Computed values

Within vdW-DF, TiCrCo$_{2}$Sb$_{2}$ (space group #160) (+1% strain applied along the [11$\bar{2}$0] axis) is found to have a calculated band gap of 0.0 eV.
W$_{3}$MoS$_{3}$Se$_{5}$ (space group #156) (uniaxial strain ∥ [11$\bar{2}$0]: -3%, transverse dimensions constant) was studied in PBE+D3(BJ), where its energy relative to the unstrained cell equals 12.68 meV/atom and its uniaxial stress, positive in tension equals -7.341 GPa.
β-NaFeO2-type ZnGeN$_{2}$ was studied in GGA-PBEsol, where its volume equals 11 Å³ per atom. Experimentally, ZnGeN2 (Pna21) has a volume of 11.40 Å³/atom (diffraction).
Ti$_{6}$AlSiC$_{4}$ (space group #187) (+1% strain applied along the [1$\bar{1}$00] axis) was studied in GGA-PBE, where its mean transverse strain equals -0.198 %.
HfW2TiO8 (space group Cmm2) (+1.5% biaxial strain in the (001) plane, other dimensions held) was studied in revPBE, where its density of states within about 0.4 eV of the Fermi level equals 0.453 states/eV per atom, its energy relative to the unstrained cell equals 8.033 meV/atom and its mean in-plane stress, positive in tension equals 7.103 GPa.
Within GFN1-xTB (tight binding), WMo2ReS8 (space group Pmm2) (+1% uniaxial strain parallel to [100]) (remark: doubtful: it relaxed to a cell whose proportions differ from the given one's by over 8%) is found to have a volume of 18 Å³ per atom.
Within GGA-PBEsol, HfZnO$_{3}$ (space group #155) (+0.75% strain applied along the [0001] axis) is found to have a hole mass (harmonic mean over directions) of 1.637 m_e, an energy relative to the unstrained cell of 0.332 meV/atom and a uniaxial stress, positive in tension of 1.380 GPa.
MgCd2Se3 (space group P3m1) (P3m1 order with 17% unlike pairs) was studied in rSCAN (remark: doubtful: it includes the strain energy of another functional's geometry), where its energy relative to the P3m1 order with 33% unlike pairs equals -0.179 meV/atom.